## rhombohedral CN3Zr6 [#146], Cl_N center (site 3 of 3), 1-in-12 replacement
PBE results
energy of substitution: 2.24 eV

## trigonal Ga3Ni2 [#164]
PBE results
volume per atom: 14.2 Å³ per atom
observed: volume 13.89 Å³/atom (diffraction)

## trigonal Al10MoW [#149], Zn_Al center (site 2 of 5), 1-in-30 replacement
r²SCAN results
energy of substitution: 0.65 eV

## orthorhombic Ba3O12Sn4Sr [#25]
PBEsol results
mean Ba–neighbor distance (5 nearest neighbors): 2.788 Å

## rhombohedral CdSb2Sn [#160], Se_Sb center (next to 1 Cd and 3 Sn), 1-in-14 replacement
r²SCAN results
density of states N(E) averaged over approximately E_F ± 0.4 eV: 0.247 states/eV per atom

## monoclinic BiS2Sb3Te4 [#8]
PET-OMAD-S (machine-learned potential) results
G_VRH: 15.36 GPa
VRH Young's modulus: 38.55 GPa
ν_H: 0.255
polycrystalline P-wave velocity: 2.686 km/s
S-wave velocity of the polycrystalline material: 1.541 km/s
elastic Debye temperature θ_D: 165.0 K

## trigonal molybdenum mononitride [#156], P_N center, 1-in-18 replacement
PBE results
energy of substitution: 0.86 eV

## AgCu2Sn [Cmcm]
BLYP results
remark: doubtful
density of states N(E) averaged over approximately E_F ± 0.2 eV: 0.267 states/eV per atom